Simulation summary

* triclinic Ge₂BiSb₃Te₈ (space group P1): r²SCAN calculated electronic gap between occupied and empty levels 0.000 eV
* CdHgSeTe (space group R3m), (11-20) surface, 8.9 Å film: HSE06+D3(BJ) ionization potential 5.7 eV
* low cristobalite (silicon(IV) oxide), (001) facet, 5.3 Å thick film: PW91 calculated VBM–CBM gap 3.3 eV [measured: bulk SiO2 (P3221): optical gap = 9.65 eV (low-loss EELS onset)]
* C1b NiMnSb, (110) facet, 10.3 Å thick film: PBEsol DOS within ~0.2 eV of EF 0.344 states/eV per atom, spin polarisation in the vicinity of the Fermi level 69.46 %, highest spin moment of any atom 3.764 μB
* cubic KSF (space group Fm3̄m), (110) facet, 5.7 Å thick film: PET-MAD-S 1.6 (machine-learned potential) E_surf 0.2 J m-2
* orthorhombic HfZrSi₂ (space group Pmn2₁), (100) facet, 3.8 Å thick film: PET-OMAD-S (machine-learned potential) E_surf 2.1 J m-2
* cubic TiFeCo₂ (space group Fm3̄m): r²SCAN (remark: doubtful: it includes the strain energy of another functional's geometry) enthalpy of mixing ΔH_mix from the Pm3̄m end members TiCo and FeCo 9.882 meV/atom
* monoclinic BaSr₃Cu₂O₆ (space group C2): r²SCAN DOS within ~0.4 eV of EF 0.130 states/eV per atom
* orthorhombic Ca₂CuAl₇ (space group Cmm2), zinc on the aluminum site (ZnAl) (site 5 of 5), 1-in-21 replacement: PBEsol DOS within ~0.4 eV of EF 0.274 states/eV per atom
* CdHgAsI (space group R3m), neutral Hg vacancy, 28-atom cell: PBE average displacement of first-nearest-neighbor atoms away from the defect site 0.213 Å, greatest distance moved by any host atom 0.241 Å
* monoclinic RbAgHfTe₃ (space group P2₁/m), (010) facet, 8.3 Å thick film: PBEsol ionization potential 4.7 eV
* Hf₂Pt₂SeS₇, 2D form: HSE06 (remark: doubtful: it includes the strain energy of another functional's geometry) mixing energy relative to isostructural HfPtSe₄ and HfPtS₄ sheets -18.14 meV/atom
* rhombohedral Ga₅P₂As₂Sb (space group R3m): PBE elastic constant C44 34.22 GPa, νH 0.380, theoretical Vickers hardness (Hv, empirical model) 2.398 GPa, polycrystalline longitudinal sound velocity 4.147 km/s, S-wave velocity of the polycrystalline material 1.825 km/s, θD from elastic constants 213.4 K
* orthorhombic cadmium diphosphide (CdP₂) (space group Pna2₁): r²SCAN length of lattice vector a 9.940 Å, b-axis lattice constant 5.432 Å, lattice constant c 5.196 Å [measured: a = 9.9, b = 5.408, c = 5.171 Å (diffraction, on the paper's own axes)]
* monoclinic TiW (space group P2₁/m), neutral vacancy on the titanium sublattice (VTi), 32-atom supercell, Ti-rich conditions: PET-OMAD-S (machine-learned potential) energy of formation 2.8 eV
* cubic aluminum monophosphide: r²SCAN calculated Eg (direct) 3.896 eV [measured: smallest direct gap = 3.62 eV (zincblende, 298 K)]
* rhombohedral Al₄Hf₂C₅ (space group R3̄m), neutral vacancy on the carbon sublattice (VC) (next to 3 Al and 3 Hf), supercell size: 33 atoms, reference: pure elements: SevenNet-l3i5 (machine-learned potential) energy of formation 1.1 eV
* orthorhombic dicesium trisulfide (Cs₂S₃) (space group Cmc2₁): r²SCAN calculated VBM–CBM gap 1.7 eV
* Fe2CoAl (space group P4/mmm), (110) surface, 3.8 Å film: PBEsol DOS within ~0.2 eV of EF 0.900 states/eV per atom, spin polarisation in the vicinity of the Fermi level -58.92 %, highest spin moment of any atom 2.435 μB
* orthorhombic disodium acetylide (NaC) (space group Immm): PBE B0 29 GPa
* trigonal Zr₃ScInGa (space group P3m1): PBEsol (remark: doubtful: it includes the strain energy of another functional's geometry) enthalpy of mixing ΔH_mix from the P6̄m2 end members Sc₄InGa and Zr₄InGa 35.19 meV/atom
* CdHg3Se2Te2 (space group Cmm2), Bi substituting for Te, 1 in 8: PBE length of lattice vector a 9.096 Å, b-axis lattice constant 9.097 Å, lattice constant c 6.521 Å, mean distance between the dopant and its 4 nearest neighbours 2.862 Å, atomic volume change ΔΩ/Ω0 0.371 %
* orthorhombic NbW (space group Cmmm): PET-MAD-S 1.6 (machine-learned potential) mean atomic volume 17 Å3/atom
* copper (Cu), (111) slab, roughly 8 Å in thickness, outermost Cu sites occupied by Al: LDA E_vac − EF 4.2 eV